Calculated properties

With DFT (PBE), we obtain for SnInCu₆ in P4/mmm, #123 ((001) in-plane biaxial strain of +1%, no out-of-plane cell relaxation) a nearest-neighbor distance averaged over all atoms of 2.753 Å, a minimum first-shell distance around Sn of 2.751 Å and a longest center-to-vertex distance in the Sn coordination polyhedron of 2.763 Å.

Calculations on rock salt lead telluride in Fm3̄m, #225 with revPBE yield a theoretical band gap Eg of 0.88 eV. As measured, PbTe (Fm-3m) has a band gap of 0.29 eV (NaCl type, at L).

With revPBE, we obtain for Fe₁₇Sc₂C₃ in R3̄m, #166 (under uniaxial strain of +2.4% in the [0001] direction) an electronic density of states near the Fermi level (within about 0.4 eV) of 0.968 states/eV per atom, a spin polarisation of the electronic states near the Fermi level of -7.62 % and a maximum local spin moment of 2.428 μB.

With DFT-LDA, we obtain for Al₂GaIn₄Sb₇ in R3m, #160 a theoretical band gap Eg of 0.00 eV.

Calculations on NaLiMn2S4 in Pm with MACE-MPA-0 (machine-learned potential) (remark: without LO-TO splitting) yield a highest-frequency Γ mode without LO–TO splitting of 437 cm⁻¹.

With DFT (PBEsol), we obtain for CuCr2Se4 in Fd-3m an atomic volume of 19.1 A^3/atom. When it is measured, the volume is 19.72 Å³/atom (293 K, diffraction).

With MACE-MPA-0 (machine-learned potential), we obtain for PdSrO₂ in P4/mmm, #123 (fixed BaPdO₂ cell) a K0 of 55 GPa.

With PBE0, we obtain for tetragonal PbTiO3 in P4mm (at 7.5 GPa) a theoretical band gap Eg of 3.41 eV.

With DFT (PBEsol), we obtain for PdHfSi₄ in Amm2, #38 (at p = 4 GPa) an electronic density of states near the Fermi level (within about 0.2 eV) of 0.490 states/eV per atom.

Calculations on Na2MnFeF6 in C2/m with DFT (PBE) (remark: not the ground state) yield a lowest Γ-point phonon frequency excluding acoustic modes (imaginary reported as negative) of 60.13 cm⁻¹.

With rev-vdW-DF2, we obtain for TiMo2ReTe8 in Pmm2 an electronic density of states near the Fermi level (within about 0.4 eV) of 0.304 states/eV per atom.

With MACE-MPA-0 (machine-learned potential), we obtain for MnFe5Se6 in P-3m1 (+1.2% biaxial strain in the (0001) plane) an energy relative to the unstrained structure of 1.634 meV atom⁻¹ and an average of the two in-plane principal stresses (tension taken as positive) of 1.279 GPa.